Simulation summary

Compound & Space group & Case & Functional & Remark & Result & lab value \\
\hline
SnPb3MgS5 & R3m & (11-20) face, d_slab = 8.1 Å & HSE06 & doubtful: the cells may differ in a second way, such as a distortion that only some of them made, so their differences needn't come from the stated change & EA 2.89 eV & - \\
HgLi2SiSe4 & I-42m & point defect Hg_Si⁰, supercell size: 32 atoms, reference: pure elements & LDA & doubtful: it includes the strain energy of another functional's geometry & defect formation energy 2.91 eV & - \\
NiMg5 & P4/mmm & (110) face, d_slab = 8.8 Å & PBEsol & - & WF 3.74 eV & - \\
ZnCuIrSr & R3m & (11-20) face, d_slab = 8.6 Å & r2SCAN & - & nearest-neighbor distance averaged over all atoms 2.568 Å; extent of the slab's atomic coordinates along the surface normal 6.612 Å; minimum nearest-neighbour distance 2.446 Å & - \\
HfPt4Ni3 & C2/m & Fe substituting for Ni (next to 4 Ni and 8 Pt), 1 in 12 & PBEsol & doubtful: it relaxed to a cell whose proportions differ from the given one's by over 8% & near-Fermi-level density of states (DOS, window half-width ≈ 0.4 eV) 1.055 states/eV per atom; spin polarization near the Fermi level -24.43 %; net spin magnetisation per cell 8.111 μ_B; max. atomic spin moment m_s 3.108 μ_B & - \\
Ta5Rh4Pt & P4/mmm & (110) surface, 4.0 Å film & HSE06 & - & near-Fermi-level density of states (DOS, window half-width ≈ 0.2 eV) 0.683 states/eV per atom & - \\
InHf2B2 & Cmmm & (110) face, d_slab = 9.1 Å & MS0 & - & WF 3.61 eV & - \\
Ga5P3As2 & Cm & (010) face, d_slab = 3.9 Å & r²SCAN+D3(BJ)-ATM & - & ionization potential (IP) 5.68 eV & - \\
Mg2Sr3Ba3 & Immm & - & PET-OMAD-S (machine-learned potential) & - & volume 46.5 Å³/atom & - \\
tetragonal barium titanate & - & - & r2SCAN & - & computed max. energy gap near E_F 2.229 eV; computed highest occupied to lowest unoccupied eigenvalue gap 2.229 eV & band gap 3.2 eV \\
Pd5V2 & C2/c & (100) face, d_slab = 12.1 Å & r2SCAN & - & near-Fermi-level density of states (DOS, window half-width ≈ 0.2 eV) 0.866 states/eV per atom; spin polarization near the Fermi level 44.34 %; max. atomic spin moment m_s 1.817 μ_B & - \\
calcium pyrovanadate & C2/m & (110) face, d_slab = 11.2 Å & PBEsol & - & surface energy σ 0.54 J/m2 & - \\
Zn2Hg3Se5 & Cm & point defect Ag_Hg (site 2 of 3), on 1 of 9 sublattice sites & r2SCAN & - & ΔE_sub 0.57 eV & - \\
Ni2B & I4/mcm & - & PBEsol & - & near-Fermi-level density of states (DOS, window half-width ≈ 0.4 eV) 0.652 states/eV per atom & - \\
BiSc5Se4 & Immm & (001) face, d_slab = 9.7 Å & r²SCAN+SOC & - & near-Fermi-level density of states (DOS, window half-width ≈ 0.2 eV) 0.666 states/eV per atom & - \\
GeSi2 & P63/mmc & Sb substituting for Ge, 1 in 12 & HSE06 & - & computed max. energy gap near E_F 0.614 eV; computed highest occupied to lowest unoccupied eigenvalue gap 0.000 eV & - \\
Nb2Ta4C3 & P31m & point defect Ta_Nb⁰, supercell size: 27 atoms, reference: pure elements & HSE06 & doubtful: it includes the strain energy of another functional's geometry & defect formation energy -0.17 eV & - \\
Ag2Te2S & P-1 & point defect Se_Te (next to 3 Ag and 1 Te), on 1 of 12 sublattice sites & PBEsol & - & ΔE_sub -0.02 eV & - \\
AgAu3Pd3 & P63/m & point defect Ag_Pd⁰, 28-site supercell & PBEsol & doubtful: the average over energy may be far from the value at the Fermi level itself, and can even change the other way & near-Fermi-level density of states (DOS, window half-width ≈ 0.4 eV) 0.605 states/eV per atom & - \\
InCoTi2 & C2/m & (100) face, d_slab = 6.2 Å & HSE06 & - & near-Fermi-level density of states (DOS, window half-width ≈ 0.2 eV) 0.419 states/eV per atom & - \\
Cu6Pd6La & C2/m & point defect N_i⁰, supercell size: 26 atoms, reference: pure elements & HSE06 & doubtful: it includes the strain energy of another functional's geometry & defect formation energy 1.92 eV & - \\
VGe2 & I4/mmm & (100) surface, 8.1 Å film & PBEsol & - & nearest-neighbor distance averaged over all atoms 2.601 Å; extent of the slab's atomic coordinates along the surface normal 6.570 Å; minimum nearest-neighbour distance 2.548 Å & - \\
SnIn & P-6m2 & (11-20) face, d_slab = 19.4 Å & HSE12 & doubtful: it includes the strain energy of another functional's geometry & surface energy σ 0.44 J/m2 & - \\
alumina & Pm & point defect N_O (site 8 of 9), on 1 of 18 sublattice sites & PBEsol & - & ΔE_sub 5.36 eV & - \\
HgBa2Sb2 & Cmc21 & point defect Hg_Ba⁰ (7-fold site), 30-site supercell & HSE06 & - & computed max. energy gap near E_F 0.513 eV; computed highest occupied to lowest unoccupied eigenvalue gap 0.513 eV & - \\
Al3Cu2NiY3 & P-62m & - & r2SCAN & - & formation enthalpy -0.54 eV/atom & - \\
GaCuSi2O6 & R3 & - & HSE06 & doubtful & computed max. energy gap near E_F 2.435 eV & - \\
NiP2 & Pnnm & Cu substituting for Ni, 1 in 8 & MS1 & - & near-Fermi-level density of states (DOS, window half-width ≈ 0.4 eV) 0.252 states/eV per atom & - \\
MoWTa2Se8 & P3m1 & point defect S_Se (site 1 of 8), on 1 of 24 sublattice sites & HSE06+D3(BJ) & - & near-Fermi-level density of states (DOS, window half-width ≈ 0.4 eV) 0.286 states/eV per atom & - \\
Al3InB4As8 & Cm & - & r2SCAN & - & near-Fermi-level density of states (DOS, window half-width ≈ 0.4 eV) 0.057 states/eV per atom & - \\
Al3B2As5 & Imm2 & - & PBEsol & - & lowest optical-branch frequency at the BZ center (negative for an imaginary mode) 71.74 1/cm & - \\
Bi2LuYO8 & C2 & - & LDA & - & computed E_gap 0.85 eV & - \\